Simulation summary

According to AM05, TaAu2Cu [P4/mmm] has a volume of 16 A^3/atom.
At the r2SCAN meta-GGA level, ordered Ba<sub>0.5</sub>Sr<sub>0.5</sub>Zn<sub>2</sub> [P6/mmm] shows a volume of 27 A^3/atom.
According to r²SCAN+SOC, BaLaZn2In2 [P-3m1] has a volume of 29 A^3/atom.
At the r2SCAN meta-GGA level, ordered Al<sub>1.5</sub>Ga<sub>0.5</sub>CO [Fmm2] ([010] axis strained uniaxially by +1.6%) shows a volume of 11 A^3/atom.
At the BEEF-vdW level, Mg<sub>6</sub>La<sub>4</sub>CdAg [Fmm2] shows a volume of 28 A^3/atom.
At the GGA-PBEsol level, MgSc<sub>2</sub>O [R-3m] shows a volume of 17 A^3/atom.
At the HSE12 level, SrAg<sub>4</sub> [I4/mmm] shows a volume of 23 A^3/atom.
According to r2SCAN meta-GGA, Si<sub>2</sub>N<sub>2</sub>O [Cmc2<sub>1</sub>] ((100) in-plane biaxial strain of -1.6%) has a volume of 12 A^3/atom. As measured, unstrained Si2N2O (Cmc21) has a volume of 11.76 Å³/atom (diffraction).
According to GGA-PBEsol, PdZn3N [Pm-3m] has a volume of 13 A^3/atom.
According to GGA-PBEsol, BeAl<sub>2</sub>Te<sub>3</sub>Se [P1] ([100] axis strained uniaxially by +3%) has a volume of 27 A^3/atom.
According to rev-vdW-DF2, ordered Hf<sub>0.5</sub>Ti<sub>0.5</sub>SeTe [P3m1] has a volume of 27 A^3/atom.
According to SCAN+rVV10, SnWS<sub>4</sub> [Cm] has a volume of 21 A^3/atom.
According to WC, SrPbSe2 [P4/mmm] has a volume of 29 A^3/atom.
At the GFN1-xTB (tight binding) level, TiZr<sub>2</sub>S<sub>2</sub>Se<sub>4</sub> [C2/m] ((010) in-plane biaxial strain of +0.75%) (remark: doubtful: it relaxed to a cell whose proportions differ from the given one's by over 8%) shows a volume of 21 A^3/atom.
According to PET-MAD-S 1.6 (machine-learned potential), Fr2Na3I2Cl3 [Cm] has a volume of 37 A^3/atom.
At the SCAN level, Sr<sub>2</sub>AuAl<sub>7</sub> [P-4m2] shows a volume of 21 A^3/atom.
According to HSE06 hybrid DFT, SrMgZn<sub>2</sub> [R-3m] has a volume of 26 A^3/atom.
At the r²SCAN+rVV10 level, W<sub>2</sub>TiMoS<sub>8</sub> [Pmm2] shows a volume of 18 A^3/atom.
At the PET-OMAD-S (machine-learned potential) level, Co<sub>2</sub>PtNiAlSi [I2<sub>1</sub>2<sub>1</sub>2<sub>1</sub>] ((100) in-plane biaxial strain of -0.5%) shows a volume of 13 A^3/atom.
According to PET-OMAD-S+D3(BJ) (machine-learned potential), YHTe<sub>2</sub> [P2<sub>1</sub>/m] has a volume of 26 A^3/atom.
According to BEEF-vdW, PdCu<sub>2</sub>Al [F-43m] has a volume of 14 A^3/atom.
According to r²SCAN+SOC, HfCu<sub>3</sub>SeS<sub>3</sub> [R3m] has a volume of 22 A^3/atom.
At the DFT-LDA level, PdCoO<sub>2</sub> delafossite ((0001) in-plane biaxial strain of +1.2%) shows a volume of 10 A^3/atom.
At the SCAN+rVV10 level, Sr<sub>4</sub>ZnAl [P4/mmm] shows a volume of 37 A^3/atom.